r2SCAN with HSE06 band edges gives La on Ba's site in Ba2Y(CO3)2F3 (space group Pbcn) a transition level above valence band (+1/-1) of 5.61 eV, a transition level below conduction band (+1/-1) of 1.76 eV, a transition level above valence band (-1/-3) of 6.31 eV and a transition level below conduction band (-1/-3) of 1.05 eV.
r2SCAN+rVV10 gives I4/mmm Pt2Si(101) on Fd-3m Ge(111) an interface dipole of 0.12 eV.
DFT-r2SCAN predicts that HfVIr (space group Imma) has a field gradient Vzz (Ir) of -11.1 ×10²¹ V/m², a field gradient's asymmetry (Ir) of 0.76, a quadrupole coupling size (Ir) of 220 MHz and a highest NQR line (Ir) of 120 MHz.
r2SCAN + SOC predicts that V6CrCo (space group Pm-3) has an orbital moments (spins along c, Cr) of -0.014 μB.
DFT-r2SCAN gives TiPd4Au2 (space group C2/m) a field gradient's asymmetry (Ti) of 0.16, a field gradient Vzz (Au) of 6.55 ×10²¹ V/m² and a field gradient's asymmetry (Au) of 0.34.
DFT-r2SCAN gives the 189Os nuclear gamma resonance (NGR) spectrum of SrAlOsO6 (space group P312) a quadrupole coupling (Os) of -24.76 mm/s, a field gradient Vzz (Os) of -34.8 ×10²¹ V/m² and a field gradient's asymmetry (Os) of 0.10.
r2SCAN + SOC predicts that Mn2Ni5Zn2 (space group C2/m) has a magnetic anisotropy constant of 0.16 MJ/m³ and a magnetic anisotropy energy of 0.015 meV per magnetic atom.
r2SCAN+rVV10 and r2SCAN gives SbSiTe3 (space group R-3) a hole polaron mass of 0.78 m_e.
r2SCAN + SOC gives ZrTaMn4 (space group R3m) an orbital moments (spins along c, Zr) of -0.027 μB, an orbital moments (spins along c, Ta) of -0.018 μB, an orbital moments (spins along a, Zr) of -0.037 μB and an orbital moments (spins along a, Ta) of -0.022 μB.
DFT-r2SCAN predicts that ScPt2B (space group P6222) has a field gradient's asymmetry (B) of 0.05.
DFT-r2SCAN predicts that the 189Os Mössbauer spectrum of CsSr2OsO5 (space group Immm) has a quadrupole coupling (Os) of 16.20 mm/s, a field gradient Vzz (Os) of 22.7 ×10²¹ V/m² and a field gradient's asymmetry (Os) of 0.45.
HSE06 + SOC predicts that hole transport in ZnMoO4 (space group C2/c) has a Seebeck coefficient at 300 K (doping 1e+18 per cm³) of 649 μV/K, a Seebeck coefficient at 300 K (doping 1e+19 per cm³) of 451 μV/K, a Seebeck coefficient at 300 K (doping 1e+20 per cm³) of 259 μV/K and a Seebeck coefficient at 300 K (doping 1e+21 per cm³) of 113 μV/K.
DFT-r2SCAN gives the 197Au Mössbauer spectrum of Ta5Mo4Au (space group P4/mmm) a quadrupole splitting (Au) of -1.44 mm/s, a field gradient Vzz (Au) of -13.6 ×10²¹ V/m² and a field gradient's asymmetry (Au) of 0.00.
DFT-r2SCAN gives the 193Ir Mössbauer spectrum of BiIrS2 (space group R-3m) a quadrupole splitting (Ir) of 2.14 mm/s, a field gradient Vzz (Ir) of 13.9 ×10²¹ V/m² and a field gradient's asymmetry (Ir) of 0.00.
r2SCAN+rVV10 with HSE06 band edges gives I23 Bi12SiO20(110) on Fd-3m Si(111) a conduction offset (film less substrate) of 0.27 eV.
r2SCAN0 gives delafossite CuFeO2 (space group R-3m) a spin moment of Fe of 4.12 μB. When it is measured, the ordered moment is 4.4 μB (for Fe, by neutron diffraction).
r2SCAN+rVV10 gives the 197Au nuclear gamma resonance (NGR) spectrum of AuSn3Te2 (space group I4/mmm) a quadrupole splitting (Au) of -1.26 mm/s, a field gradient Vzz (Au) of -11.9 ×10²¹ V/m² and a field gradient's asymmetry (Au) of 0.00.
r2SCAN+rVV10 shifted to the HSE06 gap predicts that HgNbBr6 (space group C2/m) has a refractive index at 589 nm of 4.08.
r2SCAN+rVV10 gives amorphous In7Se69Te24 a formation energy of -0.017 eV/atom.
DFT-HSE06 gives Mg2ScI6 (space group P-1) a calculated band gap of 1.45 eV.
r2SCAN+rVV10 gives Ba3Sr2Bi3 (space group P6_3/mcm) a formation energy of -1.12 eV per atom.
r2SCAN + SOC predicts that Ca4GdO(BO3)3 (space group Cm) has an orbital moments (spins along [−0.07 1 −0.07], Gd) of 0.017 μB and an orbital moments (spins along [1 0.02 0.90], Gd) of 0.016 μB.
r2SCAN+rVV10 gives Rb2Cu3Br8 (space group P-1) a calculated band gap of 0.67 eV.
DFT-r2SCAN predicts that Y4NiBi (space group P2_1/m) has a quadrupole coupling size (Bi) of 221 MHz and a highest NQR line (Bi) of 36.6 MHz.